DFT results

compound  symmetry  theory  result  experiment
Na$_2$Pd$_4$Ga$_3$  Cmce  r²SCAN  unscreened plasma frequency ω$_p$ from the r²SCAN functional 3.70 eV; r2SCAN resistivity of a square wire of width 8 nm at room temperature 38.3 uOhm cm; electrical resistivity due to phonon scattering at 77 K, calculated with Ziman's formula and the r2SCAN functional 5.22 uOhm cm; Drude relaxation time at room temperature (r2SCAN) 13.3 fs; r2SCAN phonon-limited TCR at room temperature 0.349 % per K; resistivity anisotropy ρ$_{max}$/ρ$_{min}$ 2.03  -
ZnSeO3  Pnma  r²SCAN  volume per atom 11.5 A^3/atom  ZnSeO3 (Pbca): volume 13.40 Å³/atom (diffraction)
In$_2$SeS$_2$  I4$_1$md  r2SCAN+rVV10  shear modulus 12 GPa; Young's modulus E 31 GPa  -
In$_3$AlSb$_4$  P$\bar{4}$3m  HSE06  volume per atom 33.5 A^3/atom  -